First-principles data

AM05 run on silicon finished: lattice parameter along the a axis = 5.439 Å [expt.: a = 5.431 Å (diamond, 298 K)]
r²SCANh run on Ba6Al4(B6O13)(B6O14)(BO3)2 in P-1 finished: lattice parameter along the a axis = 7.012 Å, cell parameter along the b axis = 13.905 Å, unit-cell edge length c = 14.727 Å, unit-cell parameter α = 86.65 degrees, beta = 89.00 degrees, unit cell angle ∠(a, b) = 83.51 degrees
DFT-LDA run on rock-salt sodium fluoride finished: lattice parameter along the a axis = 4.502 Å [expt.: a = 4.61 Å (rocksalt)]
BLYP run on orthorhombic silicon diselenide (remark: it relaxed far from the starting structure) finished: lattice parameter along the a axis = 11.072 Å, cell parameter along the b axis = 18.840 Å, unit-cell edge length c = 6.067 Å [expt.: a = 5.998 Å (structure determination, on the paper's own axes)]
HSE06 hybrid DFT run on ScCu2 in I4/mmm finished: lattice parameter along the a axis = 3.299 Å, unit-cell edge length c = 8.406 Å
SCAN run on lithium fluoride finished: lattice parameter along the a axis = 3.986 Å [expt.: a = 4.026 Å]
DFT-LDA run on chromium(II) orthosilicate in Fddd (remark: it relaxed far from the starting structure) finished: lattice parameter along the a axis = 5.751 Å, cell parameter along the b axis = 9.453 Å, unit-cell edge length c = 10.485 Å [expt.: a = 5.7, b = 9.585, c = 11.165 Å (diffraction, on the paper's own axes)]
optB88-vdW run on strontium peroxide in I4/mmm finished: lattice parameter along the a axis = 3.543 Å, unit-cell edge length c = 6.725 Å [expt.: a = 3.568, c = 6.616 Å (tetragonal)]